Simulation summary

Al$_2$Sb$_3$F$_{15}$ (R3) was studied in HSE06, where its calculated E$_g$ (direct) equals 6.40 eV and its calculated energy gap including spin-orbit interaction equals 6.34 eV.

Within r2SCAN, NbFeSn$_4$ (P4/nbm) is found to have a calculated density of 8.16 g/cm³, an E$_{coh}$ of 3.93 eV/atom and a density of states at the Fermi energy of 0.692 per eV per atom.

Within r2SCAN, FeIr (Pm-3m) is found to have a mean atomic volume of 13.3 A^3/atom.

Within G0W0@r²SCAN, before the exciton, C$_{28}$H$_2$O$_{10}$N$_{28}$S$_4$ (C2/m) is found to have a calculated G₀W₀ quasiparticle gap (excitonic effects neglected) of 4.63 eV.

Within r2SCAN, CaAl$_2$SiC$_3$ (Pnma) is found to have a magnetic moment per atom of 0.00 μB per atom.

Within r2SCAN, Cu2Sb-type MnAlGe is found to have a largest site-resolved magnetic moment of 2.56 Bohr magnetons, a μ$_{0M}$ of 0.62 T, a magnitude of the spin polarisation P at the Fermi energy of 45 % and an energy gain of the FM state over the most stable alternative spin configuration of 24 meV per magnetic atom. When MnAlGe (P4/nmm) is measured, the ordered moment is 1.7 μB (Cu2Sb type, for Mn, M(I) site) and the saturation magnetisation is 0.369 T (tetragonal, single crystal, 298 K, magnetization curves).

Sc$_4$Mg$_3$Ag$_3$ (Pmm2) was studied in r2SCAN, where its heat of formation equals -0.16 eV/atom.

rock-salt PdH (type: zinc blende) was studied in the RPA on a second structure type (on r²SCAN's orbitals), where its relative energy of the zincblende structure in the random-phase approximation equals -12 meV/atom and its abs(E$_{RPA}$ − E$_{RPA}$(zinc blende)) equals 12 meV/atom.

GaHfF7 (Pca21) was studied in r²SCAN+rVV10, where its heat of formation equals -3.58 eV/atom.

La$_2$ZnZrO$_6$ (Cmc2$_1$) was studied in r²SCAN+rVV10, where its calculated band gap equals 3.85 eV.

Within the RPA on the volume (on r²SCAN's orbitals), MnB$_4$ (Pnnm) is found to have a RPA atomic volume of 7.30 A^3/atom. Experimentally, MnB4 (C2/m) has a volume of 7.33 Å³/atom (diffraction).

A (120) slab of Co$_4$Rh (I4/m) was studied in r2SCAN, where its E$_{surf}$ equals 2.50 J/m^2.